Computed values

When Mg2SiO4 [Fd-3m] is calculated with r²SCAN, the static dielectric constant ε<sub>0</sub> is 7.5. In the lab, Mg2SiO4 (forsterite, Pnma) shows a static permittivity of 6.3 (commercial microwave dielectric ceramic). When MgPtF6 [R-3] is calculated with r²SCAN, the static dielectric constant ε<sub>0</sub> is 4.5. We ran r2SCAN and r2SCAN+rVV10 on AlSiSe<sub>3</sub> [P-31m, No. 162] and found that its static dielectric constant ε<sub>0</sub> is 10.9. We ran r2SCAN and r2SCAN+rVV10 on PbO [Pnma] and found that its static dielectric constant ε<sub>0</sub> is 34.7. Measurements on PbO (tetragonal, P4/nmm) find a static permittivity of 25.9. We ran r2SCAN+U and HSE06 on Y<sub>3</sub>VO<sub>6</sub> [R-3, No. 148] and found that its static dielectric constant ε<sub>0</sub> is 12.3. When ErScS<sub>3</sub> [Pnma, No. 62] is calculated with r²SCAN, the static dielectric constant ε<sub>0</sub> is 20.1. We ran r²SCAN on orthorhombic yttrium fluoride and found that its static dielectric constant ε<sub>0</sub> is 10.9. When it is measured, the static permittivity is 8.573 (along a, 295 K, polarized infrared reflectance). When Sb<sub>5</sub>O<sub>6</sub>(PO<sub>4</sub>) [P2<sub>1</sub>2<sub>1</sub>2<sub>1</sub>, No. 19] is calculated with r²SCAN, the static dielectric constant ε<sub>0</sub> is 20.9. When LiZn(CO<sub>3</sub>)(OH) [Pmn2<sub>1</sub>, No. 31] is calculated with r²SCAN, the static dielectric constant ε<sub>0</sub> is 5.8. We ran r2SCAN+U and HSE06 on MnCr2TiO6 [R3] and found that its static dielectric constant ε<sub>0</sub> is 15.0. We ran r2SCAN and r2SCAN+rVV10 on ytterbium(II) bromide [Pbca, No. 61] and found that its static dielectric constant ε<sub>0</sub> is 8.3. We ran r2SCAN and r2SCAN+rVV10 on Au<sub>2</sub>GeS<sub>3</sub> [Cmc2<sub>1</sub>, No. 36] and found that its static dielectric constant ε<sub>0</sub> is 8.1. When KNd<sub>2</sub>NbO<sub>6</sub> [C2/m, No. 12] is calculated with r²SCAN, the static dielectric constant ε<sub>0</sub> is 13.5. We ran r2SCAN+U and HSE06 on Mg2FeTa2O8 [C2/c] and found that its static dielectric constant ε<sub>0</sub> is 13.9. We ran PBEsol+U on Ca2GaIrO6 [C2/m] and found that its static dielectric constant ε<sub>0</sub> is 28.8. When Y<sub>3</sub>In<sub>3</sub>HfSe<sub>8</sub> [R-3m, No. 166] is calculated with r2SCAN and r2SCAN+rVV10, the static dielectric constant ε<sub>0</sub> is 25.6.